Simulation summary

With DFT (PBEsol), we obtain for NbTiSr2O6 [P4/mmm, #123] (-3% axial strain in the [100] direction) a unit-cell edge length c of 7.974 Å, a density of 5.607 g/cm^3, a mean NN distance of 2.099 Å, a minimum first-shell coordination distance d_min of Ti of 1.920 Å, a distance from titanium to the furthest atom in its first coordination sphere of 1.992 Å and a ⟨ε⊥⟩ of 0.647 %.

With DFT (PBEsol), we obtain for BaSe3 [P-421m] (-3% uniaxial strain along [100]) a unit-cell edge length c of 4.159 Å, a density of 5.815 g/cm^3, a mean NN distance of 2.618 Å, a minimum first-shell coordination distance d_min of Ba of 3.277 Å, a distance from barium to the furthest atom in its first coordination sphere of 4.159 Å and a ⟨ε⊥⟩ of 1.105 %. Experiment gives unstrained BaSe3 (BaS3 type, P-421m) a density of 5.52 g/cm³ (X-ray powder diffraction). Experiment gives unstrained BaSe3 (P-421m) a = 7.28, c = 4.25 Å (powder, Guinier X-ray diffraction).

With DFT (PBEsol), we obtain for ErZnKH6 [P3m1, #156] (remark: not the ground state; doubtful) a unit-cell edge length c of 4.029 Å.

Calculations on MnCrTl2Cl6 [P4/mmm, #123] (-3% axial strain in the [100] direction) with DFT (PBE) yield a unit-cell edge length c of 10.05 Å, a density of 4.853 g/cm^3, a mean NN distance of 2.668 Å, a minimum first-shell coordination distance d_min of Tl of 3.448 Å, a distance from thallium to the furthest atom in its first coordination sphere of 3.627 Å and a ⟨ε⊥⟩ of 0.846 %.

With DFT (PBEsol), we obtain for Cu3In2AlO6 [P-3m1] (-1% biaxial strain in the (10-10) plane) a unit-cell edge length c of 17.16 Å, a density of 6.110 g/cm^3, a mean NN distance of 1.888 Å, a minimum first-shell coordination distance d_min of O of 1.818 Å, a distance from oxygen to the furthest atom in its first coordination sphere of 2.043 Å and a strain perpendicular to the (10-10) plane of 1.117 %.

Calculations on silicon carbide (SiC) [P3m1, #156] ((10-10) in-plane biaxial strain of +1.5%) with DFT (PBE) yield a unit-cell edge length c of 12.87 Å, a density of 3.078 g/cm^3, a mean NN distance of 1.903 Å, a minimum first-shell coordination distance d_min of Si of 1.902 Å, a distance from silicon to the furthest atom in its first coordination sphere of 1.931 Å and a strain perpendicular to the (10-10) plane of -0.472 %. Experiment gives unstrained SiC (2H, P63mc) a density of 3.214 g/cm³ (293 K).

Calculations on CaMnBi2 [I-4m2] (+4.5% uniaxial strain along [100]) with DFT (PBEsol) yield a unit-cell edge length c of 20.79 Å, a density of 8.042 g/cm^3, a mean NN distance of 3.019 Å, a minimum first-shell coordination distance d_min of Bi of 2.765 Å, a distance from bismuth to the furthest atom in its first coordination sphere of 3.450 Å and a ⟨ε⊥⟩ of -1.415 %.

With r2SCAN meta-GGA, we obtain for ordered Mg0.5Zn0.5SiAs2 [I-4, #82] (-1.2% axial strain in the [110] direction) a unit-cell edge length c of 10.96 Å, a density of 4.143 g/cm^3, a mean NN distance of 2.398 Å, a minimum first-shell coordination distance d_min of Si of 2.356 Å, a distance from silicon to the furthest atom in its first coordination sphere of 2.371 Å and a ⟨ε⊥⟩ of 0.340 %.

With DFT (PBEsol), we obtain for In2Ba3O6 [I4/mmm, #139] (remark: doubtful) a unit-cell edge length c of 21.62 Å and a minimum first-shell coordination distance d_min of Ba of 2.566 Å. Experiment gives it a = 4.192, c = 21.689 Å (diffraction).

With DFT (PBE), we obtain for ordered Zr0.5Ti0.5O2 [I41/amd, #141] ((100) in-plane biaxial strain of +1.5%) a unit-cell edge length c of 6.525 Å, a density of 4.397 g/cm^3, a mean NN distance of 1.868 Å, a minimum first-shell coordination distance d_min of Ti of 1.813 Å, a distance from titanium to the furthest atom in its first coordination sphere of 1.830 Å and a strain perpendicular to the (100) plane of -1.226 %. Measurements on unstrained Zr0.5Ti0.5O2 (orthorhombic, Pbcn) find a density of 5.15 g/cm³ (theoretical density from unit cell).

With DFT (PBE), we obtain for Ti5SiN8 [I-4] (-1% uniaxial strain along [100]) a unit-cell edge length c of 6.995 Å, a density of 3.655 g/cm^3, a minimum first-shell coordination distance d_min of Si of 1.776 Å, a distance from silicon to the furthest atom in its first coordination sphere of 1.777 Å and a ⟨ε⊥⟩ of 0.426 %.

With DFT (PBEsol), we obtain for lithium hexafluoroarsenate (LiAsF6) [R-3, #148] a unit-cell edge length c of 13.19 Å, a density of 3.318 g/cm^3, a mean NN distance of 1.804 Å, a minimum first-shell coordination distance d_min of F of 1.770 Å and a distance from fluorine to the furthest atom in its first coordination sphere of 1.770 Å. In the lab, it shows a = 5.016, c = 13.028 Å (powder XRD).

With DFT (PBE), we obtain for ordered Cd0.5Zn0.5SnSb2 [I-4, #82] (-3% axial strain in the [100] direction) a unit-cell edge length c of 13.15 Å, a density of 5.492 g/cm^3, a mean NN distance of 2.745 Å, a minimum first-shell coordination distance d_min of Cd of 2.829 Å, a distance from cadmium to the furthest atom in its first coordination sphere of 2.829 Å and a ⟨ε⊥⟩ of 1.074 %.

With DFT (PBEsol), we obtain for SnCsI2Br perovskite [P4/mmm, #123] (+2% axial strain in the [100] direction) a unit-cell edge length c of 5.739 Å, a density of 4.354 g/cm^3, a mean NN distance of 3.238 Å, a minimum first-shell coordination distance d_min of I of 3.085 Å, a distance from iodine to the furthest atom in its first coordination sphere of 3.152 Å and a ⟨ε⊥⟩ of -0.192 %.

With DFT (PBE), we obtain for VTi2Hf2N5 [R-3m, #166] (-1.5% axial strain in the [11-20] direction) a unit-cell edge length c of 37.66 Å, a density of 9.337 g/cm^3, a mean NN distance of 2.153 Å, a minimum first-shell coordination distance d_min of N of 2.108 Å, a distance from nitrogen to the furthest atom in its first coordination sphere of 2.237 Å and a ⟨ε⊥⟩ of 0.383 %.

With DFT (PBEsol), we obtain for ordered LuIn0.5Ga0.5O3 [P-6m2, #187] (remark: doubtful) a unit-cell edge length c of 11.88 Å and an average Lu-site bond length (6 nearest neighbors) of 2.252 Å.

Calculations on silver chromium disulfide (AgCrS2) [R3m, #160] (-0.75% axial strain in the [1-100] direction) with DFT (PBEsol) yield a unit-cell edge length c of 20.04 Å, a density of 5.356 g/cm^3, a mean NN distance of 2.370 Å, a minimum first-shell coordination distance d_min of S of 2.348 Å, a distance from sulfur to the furthest atom in its first coordination sphere of 2.645 Å and a ⟨ε⊥⟩ of 0.208 %. Experiment gives unstrained AgCrS2 (R3m) a = 3.488, c = 20.414 Å (4 K, diffraction).

With DFT (PBE), we obtain for Al2ScGaO6 [R3, #146] ((11-20) in-plane biaxial strain of -1.6%) a unit-cell edge length c of 13.29 Å, a density of 4.543 g/cm^3, a mean NN distance of 1.913 Å, a minimum first-shell coordination distance d_min of O of 1.871 Å, a distance from oxygen to the furthest atom in its first coordination sphere of 2.206 Å and a strain perpendicular to the (11-20) plane of 1.222 %.

Calculations on Zr6Ba2BCl17 [I4/m, #87] ((110) in-plane biaxial strain of +1.2%) with DFT (PBEsol) yield a unit-cell edge length c of 9.965 Å, a density of 3.635 g/cm^3, a mean NN distance of 2.532 Å, a minimum first-shell coordination distance d_min of Zr of 2.281 Å, a distance from zirconium to the furthest atom in its first coordination sphere of 2.665 Å and a strain perpendicular to the (110) plane of -0.756 %. Experiment gives unstrained Zr6Ba2BCl17 (I4/m) a = 11.473, c = 9.881 Å (diffraction).

With r2SCAN meta-GGA, we obtain for ordered InP0.25As0.75 [R3m, #160] (+1.2% axial strain in the [11-20] direction) a unit-cell edge length c of 41.88 Å, a density of 5.311 g/cm^3, a mean NN distance of 2.611 Å, a minimum first-shell coordination distance d_min of P of 2.563 Å, a distance from phosphorus to the furthest atom in its first coordination sphere of 2.609 Å and a ⟨ε⊥⟩ of -0.328 %.

With DFT (PBEsol), we obtain for InGaNAs [R3m] (+1.5% uniaxial strain along [11-20]) a unit-cell edge length c of 19.71 Å, a density of 6.033 g/cm^3, a mean NN distance of 2.231 Å, a minimum first-shell coordination distance d_min of In of 2.165 Å, a distance from indium to the furthest atom in its first coordination sphere of 2.165 Å and a ⟨ε⊥⟩ of -0.391 %.

With DFT (PBEsol), we obtain for ordered Ga0.5Al0.5 [R-3m, #166] ((0001) in-plane biaxial strain of -1%) (remark: doubtful: the k-mesh, or the interpolation on it, may be too coarse) a unit-cell edge length c of 13.84 Å, a density of 4.752 g/cm^3, a mean NN distance of 2.853 Å, a minimum first-shell coordination distance d_min of Al of 2.853 Å, a distance from aluminum to the furthest atom in its first coordination sphere of 2.908 Å and a strain perpendicular to the (0001) plane of 1.728 %.

With r2SCAN meta-GGA, we obtain for ordered Sn0.75Si0.25O2 [R-3, #148] (+2% axial strain in the [11-20] direction) a unit-cell edge length c of 8.778 Å, a density of 6.974 g/cm^3, a mean NN distance of 1.907 Å, a minimum first-shell coordination distance d_min of Sn of 2.002 Å, a distance from tin to the furthest atom in its first coordination sphere of 2.183 Å and a ⟨ε⊥⟩ of -0.526 %.

With DFT (PBE), we obtain for K3CO3F [R-3c, #167] ((10-10) in-plane biaxial strain of -1%) a unit-cell edge length c of 16.26 Å, a density of 2.427 g/cm^3, a mean NN distance of 1.965 Å, a minimum first-shell coordination distance d_min of C of 1.303 Å, a distance from carbon to the furthest atom in its first coordination sphere of 1.304 Å and a strain perpendicular to the (10-10) plane of 0.856 %. In the lab, unstrained K3CO3F (R-3c) shows a = 7.418, c = 16.392 Å (diffraction).

With r2SCAN meta-GGA, we obtain for In9Co2K [P6/mmm, #191] ((10-10) in-plane biaxial strain of -1.5%) a unit-cell edge length c of 4.171 Å, a density of 7.167 g/cm^3, a mean NN distance of 2.770 Å, a minimum first-shell coordination distance d_min of K of 3.761 Å, a distance from potassium to the furthest atom in its first coordination sphere of 4.397 Å and a strain perpendicular to the (10-10) plane of 1.027 %. In the lab, unstrained In9Co2K (P6/mmm) shows a = 8.791, c = 4.236 Å (293 K, diffraction).

Calculations on WHfCu2O6 [R-3, #148] with DFT (PBEsol) (remark: doubtful) yield a unit-cell edge length c of 14.23 Å and an average Hf-site bond length (6 nearest neighbors) of 2.092 Å.

With r2SCAN+rVV10, we obtain for GeBi2Ga2Te7 [P3m1, #156] (external pressure of 1.5 GPa) (remark: doubtful: two programs disagree under rev-vdW-DF2) a unit-cell edge length c of 23.34 Å.

Calculations on Ba2PCl [R-3m, #166] (+4.5% axial strain in the [1-100] direction) with DFT-LDA yield a unit-cell edge length c of 21.28 Å, a density of 4.287 g/cm^3, a mean NN distance of 3.161 Å, a minimum first-shell coordination distance d_min of P of 3.125 Å, a distance from phosphorus to the furthest atom in its first coordination sphere of 3.173 Å and a ⟨ε⊥⟩ of -1.525 %. As measured, unstrained Ba2PCl (R-3m) has a = 4.631, c = 22.71 Å (diffraction). As measured, unstrained Ba2PCl (anti-α-NaFeO2 type, R-3m) has a density of 4.01 g/cm³.

Calculations on stannous oxide (SnO) [Pmn21, #31] with r2SCAN+rVV10 (remark: doubtful) yield a unit-cell edge length c of 3.995 Å.

Calculations on HgLiC12 [P6/mmm, #191] with DFT (PBEsol) (remark: doubtful) yield a unit-cell edge length c of 10.56 Å and an average Hg-site bond length (12 nearest neighbors) of 3.697 Å.

With r2SCAN meta-GGA, we obtain for B13C2 [R-3m, #166] ((10-10) in-plane biaxial strain of -0.75%) a unit-cell edge length c of 12.00 Å, a density of 2.485 g/cm^3, a mean NN distance of 1.627 Å, a minimum first-shell coordination distance d_min of C of 1.432 Å, a distance from carbon to the furthest atom in its first coordination sphere of 1.603 Å and a strain perpendicular to the (10-10) plane of 0.272 %. In the lab, unstrained B13C2 (R-3m) shows a = 5.67, c = 12.19 Å. In the lab, unstrained B6.5C (alloy, R-3m) shows a density of 2.44 g/cm³ (X-ray).

Calculations on Li8HfO6 [R-3] (-2.4% biaxial strain in the (11-20) plane) with DFT (PBEsol) yield a unit-cell edge length c of 14.98 Å, a density of 4.307 g/cm^3, a mean NN distance of 1.905 Å, a minimum first-shell coordination distance d_min of O of 1.838 Å, a distance from oxygen to the furthest atom in its first coordination sphere of 2.481 Å and a strain perpendicular to the (11-20) plane of 1.746 %.